DFT results

With r2SCAN, we obtain for PbSnSTe (R3m, #160) a calculated band gap of 0.42 eV. Calculations on Al2BN3 (P6_3mc, #186) (at 12 GPa) with HSE06@PBE yield a calculated band gap of 5.82 eV. Experiment gives unstrained CdCl2 (R-3m) a band gap of 6.4 eV (single crystal, near-normal-incidence reflectance). With LDA (VWN), we obtain for CdCl2 (R-3m, #166) ((0001)-plane biaxial strain: +1%) a calculated band gap of 3.01 eV. With PBEsol, we obtain for BiGaO3 (C2/m) (+1.6% uniaxial strain along [001]) a calculated band gap of 1.72 eV. With PBE, we obtain for PtNi3GeSi3 (Pm, #6) (uniaxially strained by +3% along [001], zero transverse strain) a calculated band gap of 0.00 eV. Calculations on MgGeNP (P3m1, #156) (under uniaxial strain of +1% in the [11-20] direction) with PBEsol yield a calculated band gap of 1.14 eV. With revPBE, we obtain for CsAgO (I4/mmm, #139) (initial space group I4/m) a calculated band gap of 1.59 eV. Calculations on Hf3Zr2C5 (C2/m, #12) (under uniaxial strain of +0.8% in the [001] direction) with WC yield a calculated band gap of 0.00 eV. With PBEsol, we obtain for AlB5N4P2 (Cm, #8) a calculated band gap of 0.48 eV. Calculations on CuGe2Zn3O6 (P4mm) (at 3 GPa) with LDA yield a calculated band gap of 0.00 eV. Measurements on CaTiO3 (Pnma) find a band gap of 3.4 eV (n-type). Calculations on cubic perovskite CaTiO3 with GW (G0W0@LDA) yield a calculated band gap of 3.55 eV. Calculations on Cu4PbP10 (R3m) with WC yield a calculated band gap of 0.25 eV. Calculations on CdZnS2 (P3m1, #156) with PBEsol yield a calculated band gap of 1.18 eV. As measured, ZnS (P63mc) has a band gap of 3.89 eV (2H). Calculations on 2H-ZnS with PBE0@PBE yield a calculated band gap of 4.20 eV. With r2SCAN, we obtain for a freestanding sheet of ScTeCl (ε = +2% along the shortest lattice translation, zero transverse strain) a calculated band gap of 2.33 eV. With WC, we obtain for MoAl5 (P6322) a calculated band gap of 0.00 eV.